Calculated properties

1. TaReO6 (Cm), (110) surface: r²SCAN+rVV10 E$_{surf}$ 1.07 J m⁻²
2. niobium-doped MoSe$_2$ with a dopant concentration of 10^20 cm⁻³, grown at 1100 °C and anion share 0.7: VASP (PBEsol with hybrid band edges) (remark: in holes, at the solubility limit) log₁₀(doping limit/cm⁻³) 20.77
3. NbBO4 (I41/amd): r²SCAN+D4 volume 8.8 A^3/atom; vs expt.: volume 8.81 Å³/atom (diffraction)
4. Cs1 Pd3 Te2 (R$\bar{3}$m, No. 166): r²SCAN+rVV10 theoretical density 6.68 g cm⁻³, E$_{coh}$ per atom 3.23 eV per atom, DOS at the Fermi level 1.105 per eV per atom
5. Ge1 La1 Pt1 Si2 (I4mm, No. 107), (100)-oriented surface: RPBE E$_{ads}$(H) from RPBE 0.04 eV, adsorption energy of CH$_3$ calculated with the RPBE functional 0.76 eV, RPBE-calculated ΔE$_{ads}$(H) − ΔE$_{ads}$(CH$_3$) -0.73 eV
6. La1 Rh2 Zr1 (Pm$\bar{3}$m, No. 221), (111)-oriented surface: r²SCAN+rVV10 E$_{surf}$ 1.48 J m⁻²
7. ThTeF2 (P21/m), (10-1) surface: r²SCAN+rVV10 ionisation energy IE at the slab's level of DFT 4.75 eV, χ (same functional as the slab calculation) 2.98 eV
8. MoS$_2$ doped with tantalum (10^18.5 cm⁻³) and oxygen (10^16.6 cm⁻³) and annealed at 600 °C following growth at 1100 °C in 10^−4 bar of hydrogen with anion share 1: our DFT code (r²SCAN) (remark: hydrogen from H2 or its compound with the anion, whichever gives it the lower chemical potential; an upper limit) log10 of the compensating charge concentration in cm⁻³ 12
9. As1 Au1 Ba1 (Cmcm, No. 63): r²SCAN+rVV10 formation energy per atom -0.99 eV per atom
10. F6 Li2 Si1 (P4$_2$/mnm, No. 136): DFT (r2SCAN) theoretical density 3.04 g cm⁻³, formation energy ΔE$_{cp}$ relative to the most competing phases -76 meV per atom, E$_{coh}$ per atom 4.84 eV per atom; vs expt.: F6 Li2 Si1 (hexagonal, P321): density 2.8 g/cm³
11. 4 nm film of Ga$_{23}$In$_{13}$N$_{36}$ doped with beryllium: HSE06 multiphonon and radiative capture coefficients in Shockley-Read-Hall statistics log10 of the SRH recombination lifetime -8.12 s
12. pyrite-type PtP$_2$ (Pa$\bar{3}$, No. 205), (100)-oriented surface: HSE06, with the vacuum from r²SCAN+rVV10 HSE06 ionization potential 6.11 eV, electron affinity χ of the lowest-energy surface calculated with HSE06 4.20 eV
13. β-SrCN2 (R-3m): r²SCAN+rVV10 volume 17.0 A^3/atom; vs expt.: volume 17.12 Å³/atom (293 K, diffraction)
14. CaCu5-type SrCu$_5$ (P6/mmm, No. 191): DFT (r2SCAN) volume 15.7 A^3/atom; vs expt.: volume 16.21 Å³/atom (diffraction)
15. Si: the Si(001) surface with 1 B, 1 C, 1 Si and 1 H added, structure 46a71d: DFT (r2SCAN) energy referenced to the starting point -0.58 eV
16. BaNbS3 (P63/mmc): DFT (r2SCAN) formation energy per atom -1.74 eV per atom
17. (0001) surface of osmium at 10000 Pa and 90 °C: VASP (RPBE) (remark: counted from water less hydrogen) energy of O(ads) 0.07 eV
18. three-coordinate fluorine with a neighboring titanium atom in polar-phase HfO$_2$ at a relative chemical potential Δμ(O) of −4.5 eV: VASP (PBEsol, Makov-Payne) thermal ionisation energy of the first trapped electron 1.49 eV, first-electron relaxation energy 0.804 eV, E$_B$ 0.0773 eV
19. Cu1 Zn1 (P4/nmm, No. 129): DFT (r2SCAN) volume 12.5 A^3/atom; vs expt.: Cu1 Zn1 (Pm-3m): volume 12.77 Å³/atom (diffraction)
20. Cl1 La3 Mg1 O5 (P4/nmm, No. 129): DFT (r2SCAN) formation energy per atom -3.39 eV per atom
21. tetragonal BiOCl (P4/nmm): DD-r²SCANH with spin-orbit coupling computed electronic band gap 3.77 eV; vs expt.: band gap 3.3 eV (matlockite, indirect, approximate)
22. Sr2HfO4 (Pbca): DFT (r2SCAN) volume 15.2 A^3/atom
23. Bi1 Ir1 O6 W1 (P2$_1$/c, No. 14): DFT (r2SCAN) volume 12.7 A^3/atom
24. M-type LuTaO$_4$ (C2/c, No. 15): DFT (r2SCAN) magnetic moment per atom 0.00 μB per atom
25. orthorhombic LaInO3 (Pnma): DFT (r2SCAN) theoretical density 7.12 g cm⁻³, formation energy ΔE$_{cp}$ relative to the most competing phases -31 meV per atom, E$_{coh}$ per atom 5.77 eV per atom
26. Ba3Ta2O7 (I4/mmm): DFT (r2SCAN) magnetic moment per atom 0.00 μB per atom
27. spinel CdSc$_2$Se$_4$, (100)-oriented surface: r²SCAN+rVV10 electron affinity E$_{ea}$ calculated with a semilocal XC functional 4.98 eV, semi-local DFT ionization potential (IP) 5.80 eV
28. HSiF2(NMe2) precursor at a process temperature of 400 °C: B3LYP-D3(BJ) saddle-point energy on oxide 0.30 eV, reaction energy on the oxide surface -0.64 eV
29. ZrGeO4 (I41/amd): G0W0@r²SCAN minimum direct band gap E$_g$ (G0W0 on r2SCAN) 6.89 eV, minimum direct gap minus fundamental gap from G0W0 on top of r2SCAN 0.00 eV
30. V$_2$CP MAX phase (P6$_3$/mmc, No. 194), (10$\bar{1}$1)-oriented surface: r²SCAN+rVV10 E$_{surf}$ 2.60 J m⁻²
31. GaAs with 45% AlAs, doped with 10^18.6 cm⁻³ Mg, grown at 700 °C with anion share 1 and 10^−1 bar of hydrogen, annealed at 450 °C: VASP (PBEsol) log₁₀ of the hole density in cm⁻³ 18.49, acceptor ionization energy E$_A$ 0.0371 eV, log10 of the compensating charge concentration in cm⁻³ 16.08, supersaturation Δμ -0.241 eV
32. Cu1 Ga1 (P6/mmm, No. 191), (0001)-oriented surface: RPBE (remark: relaxed again to a volume 8% larger than its try's) E$_{ads}$(H) from RPBE 0.13 eV